* Ti3Cu (Pm-3n), in the unit cell of Ti3Au: N12 calculated band gap 0.00 eV
* NiGe (Pm-3m): PBEsol+DMFT calculated band gap 0.00 eV
* antiperovskite Mg3NSb: PBEsol calculated band gap 0.74 eV; vs observed: Mg3NSb (Pm-3m): smallest direct gap 1.3 eV (film, 295 K, optical absorption onset)
* Ga7As4Sb3 (R3m): HSE06 calculated band gap 0.17 eV
* Li4TiSnO6 (C2/m): DD-r2SCANH+SOC calculated band gap 5.37 eV
* In3AlPSb3 (P3m1): HSE12s calculated band gap 0.00 eV
* BaPbS2 (Pm): HSE06 calculated band gap 1.81 eV
* Ga4AlBN6 (R3), at 8 GPa: HSE06 calculated band gap 4.36 eV